Formula	Symmetry	Case	Theory	Cell volume per atom [Å3/atom]	experiment
zinc oxide	-	under an applied pressure of 5 GPa	PET-OMAD-S (machine-learned potential)	11.4	ZnO (P63mc) at ambient pressure: volume = 11.90 Å³/atom (293 K, diffraction)
WReS2Te2	P-6m2	-	PBE+D3(BJ)	19.8	-